DFT results

r2SCAN meta-GGA predicts that stannite Ag2CdGeSe4 has a ρ_calc of 5.62 g/cm3, an energy relative to competing phases of 10 meV/atom and a cohesive energy (E_coh) of 2.97 eV/atom.
r2SCAN meta-GGA predicts that TaBe2 in Fd-3m has a magnetic moment per atom of 0.00 μ_B/atom.
r²SCAN+rVV10 gives Mg8Al in C2/m a formation enthalpy of 0.01 eV/atom.
r2SCAN meta-GGA gives Ta2NbSe2S4 in Cm, monoclinic a magnetic moment per atom of 0.00 μ_B/atom.
DFT (PBEsol) predicts that Si at infinite dilution in TaNb2C3 in C2/m, monoclinic has a solution energy of Si on the C site of 3.29 eV, a heat of solution of silicon on the carbon sublattice at the solubility limit of 3.82 eV and a ΔV per Si-for-C substitution of 10.6 Å3.
In experiments on YCrB4 (Pbam), the volume is 9.87 Å³/atom (diffraction). r²SCAN+rVV10 predicts that YCrB4 in Pbam, orthorhombic has a mean atomic volume of 9.8 Å^3/atom.
DFT (PBEsol) gives Ti4FeSb2 in I4/mcm, tetragonal a mean atomic volume of 17.9 Å^3/atom.
DD-r²SCANH with spin-orbit coupling gives Ba4Sn3O10 in Cmce, orthorhombic an Eg^dir − Eg (DD-r2SCANH) of 0.02 eV.